When CdP2 (Pna21) is calculated with r²SCANh, the total (electronic + ionic) dielectric constant is 10. When chalcopyrite zinc germanium phosphide is calculated with r²SCANh, the total (electronic + ionic) dielectric constant is 11. In experiments on it, the static permittivity is 11.48 (chalcopyrite). When orthorhombic tellurium dioxide (Fdd2, No. 43) is calculated with HSE06, the total (electronic + ionic) dielectric constant is 16. In the lab, TeO2 (P41212) shows a static permittivity of 23.4 (single crystal, 298 K). When trigonal lead perrhenate (P-3, No. 147) is calculated with r2SCAN, the total (electronic + ionic) dielectric constant is 12. We ran r²SCAN+U, with HSE06's ε∞ on monoclinic Al2CrV3O12 (C2/m, No. 12) and found that its total (electronic + ionic) dielectric constant is 22. When tetragonal lithium oxide (I4_1/amd, No. 141) is calculated with r2SCAN, the total (electronic + ionic) dielectric constant is 5. As measured, Li2O (Fm-3m) has a static permittivity of 6 (at 7-15 GHz, before irradiation, microwave cavity perturbation). We ran B3LYP on tetragonal germanium dioxide (I4/m, No. 87) and found that its total (electronic + ionic) dielectric constant is 9. As measured, GeO2 (P42/mnm) has a static permittivity of 14.5 (single crystal, in the basal plane, infrared reflectance). We ran r2SCAN on B4 magnesium sulfide and found that its total (electronic + ionic) dielectric constant is 6. Measurements on MgS (rock salt, Fm-3m) find a static permittivity of 11. We ran r²SCANh on monoclinic potassium ditungstate (P2_1/c, No. 14) and found that its total (electronic + ionic) dielectric constant is 16. We ran PBE0 on cubic Sr2TiGeO6 (Fm-3m, No. 225) and found that its total (electronic + ionic) dielectric constant is 38. We ran r2SCAN on hexagonal aluminum orthoborate (P6_322, No. 182) and found that its total (electronic + ionic) dielectric constant is 8. When Ge5S18 (P2) is calculated with r²SCAN+rVV10, the total (electronic + ionic) dielectric constant is 6. We ran HSE06 on Sb3BO6 (P21) and found that its total (electronic + ionic) dielectric constant is 27. We ran r²SCAN+D4 on triclinic Bi4As4O11S (P-1, No. 2) and found that its total (electronic + ionic) dielectric constant is 19. We ran r2SCAN on N-phase sodium niobate and found that its total (electronic + ionic) dielectric constant is 39. Experimentally, NaNbO3 (Pbcm) has a static permittivity of 209 (approximate value). When rhombohedral mercury titanate (R-3, No. 148) is calculated with r²SCANh, the total (electronic + ionic) dielectric constant is 29. We ran r2SCAN on pseudobrookite-type aluminum titanate and found that its total (electronic + ionic) dielectric constant is 14. We ran r²SCANh on triclinic Rb4Hf4Ge3O16 (P1, No. 1) and found that its total (electronic + ionic) dielectric constant is 9. When monoclinic CsCuZnTiSe4 (Pc, No. 7) is calculated with HSEsol, the total (electronic + ionic) dielectric constant is 7. We ran HSE06 on NaAu (Fm-3m) and found that its total (electronic + ionic) dielectric constant is 11. When rhombohedral Ba2Mg(BO3)2 (R-3m, No. 166) is calculated with r²SCAN0, the total (electronic + ionic) dielectric constant is 11. When tetragonal CsBa2SiO4F (I4/mcm, No. 140) is calculated with r2SCAN, the total (electronic + ionic) dielectric constant is 13. When BaRu2O6 (P-31m) is calculated with r²SCAN, with HSE06's ε∞, the total (electronic + ionic) dielectric constant is 18. When monoclinic Tl3PbNbO5 (Cm, No. 8) is calculated with HSE06, the total (electronic + ionic) dielectric constant is 105. When monoclinic HoSnF7 (P2_1, No. 4) is calculated with r²SCAN0, the total (electronic + ionic) dielectric constant is 6. We ran r²SCAN+U, with HSE06's ε∞ on FeMoO3 (R-3) and found that its total (electronic + ionic) dielectric constant is 17. We ran r2SCAN on Sr17LaCoTi6Ge2O36 (I4mm) and found that its total (electronic + ionic) dielectric constant is 38. When monoclinic YGaAlN3 (Cc, No. 9) is calculated with r2SCAN, the total (electronic + ionic) dielectric constant is 13. We ran r²SCANh on rhombohedral LaAlTiSnO6 (R3, No. 146) and found that its total (electronic + ionic) dielectric constant is 53. We ran r²SCANh on AcSbSe3 (P21/c) and found that its total (electronic + ionic) dielectric constant is 18. When cubic In4GeS4 (Pa-3, No. 205) is calculated with r²SCANh, the total (electronic + ionic) dielectric constant is 11. When trigonal Li5Nb5WO18 (P3, No. 143) is calculated with r²SCANh, the total (electronic + ionic) dielectric constant is 38.